{"formula": "ZnIr5Mn2P2", "sg": "Pbam", "xc": "DFT (PBE)", "cell length a [Å]": 9.159, "lattice parameter b [Å]": 9.190, "c-axis length [Å]": 3.436}
{"formula": "titanium orthosilicate", "sg": "C2", "case": "+0.5% biaxial strain in the (001) plane", "xc": "DFT (PBEsol)", "average volume per atom [A^3/atom]": 20.7}
{"formula": "AgInSe", "sg": "P4/mmm", "case": "on the lattice of InNaSe", "xc": "DFT (PBE)", "average distance from each atom to its closest neighbor [Å]": 2.822, "⟨dNN⟩ (Ag site, 4-fold coordination) [Å]": 2.931}
{"formula": "ZnGaScO4", "sg": "R3m", "case": "-4.5% uniaxial strain along [11-20], other dimensions held", "xc": "DFT (PBE)", "computed energy band gap [eV]": 2.29}
{"formula": "AlB2-type lutetium diboride", "sg": "P6/mmm", "xc": "PBE+rVV10L", "average volume per atom [A^3/atom]": 11.1, "experimental value": "volume 11.26 Å³/atom (diffraction)"}
{"formula": "AlBN2", "sg": "P-6m2", "case": "at 1 GPa", "xc": "PBE+D3(BJ)", "remark": "without LO-TO splitting", "top zone-centre optical mode [cm^-1]": 1239}
{"formula": "Cu3Mn2", "sg": "C2/m", "case": "+3% biaxial strain in the (001) plane, other dimensions held", "xc": "DFT (PBEsol)", "average distance from each atom to its closest neighbor [Å]": 2.549, "shortest Cu–neighbor distance in the first coordination shell [Å]": 2.540, "longest Cu–neighbour distance in the first coordination sphere [Å]": 2.707}
{"formula": "Sn2CuCo", "sg": "P-6m2", "case": "-3% uniaxial strain along [11-20]", "xc": "DFT (PBE)", "cell length a [Å]": 4.078, "c-axis length [Å]": 10.27, "ρ [g/cm^3]": 8.269, "average distance from each atom to its closest neighbor [Å]": 2.577, "shortest Co–neighbor distance in the first coordination shell [Å]": 2.481, "longest Co–neighbour distance in the first coordination sphere [Å]": 2.653}
{"formula": "ordered Hg0.25Zn0.75S", "sg": "Pm", "case": "at 4.5 GPa", "xc": "PBE+D3", "computed energy band gap [eV]": 1.49}
{"formula": "ZrHfCr2N4", "sg": "Cmmm", "case": "-4.5% biaxial strain in the (001) plane", "xc": "DFT (PBE)", "average DOS within approximately ±0.2 eV of the Fermi level [states/eV per atom]": 0.338, "spin polarisation in the vicinity of the Fermi level [%]": 6.71, "maximum local spin moment [μB]": 2.556, "E_strain [meV per atom]": 77.77, "average in-plane stress (tensile positive) [GPa]": -27.58}
{"formula": "VFeSr2O6", "sg": "P4/mmm", "xc": "DFT (PBEsol)", "net magnetization [μB per atom]": 0.30}
{"formula": "magnesium oxide", "case": "+1.5% biaxial strain in the (111) plane", "xc": "DFT-LDA", "average volume per atom [A^3/atom]": 9.4, "experimental value": "unstrained MgO (Fm-3m): volume 9.34 Å³/atom (diffraction)"}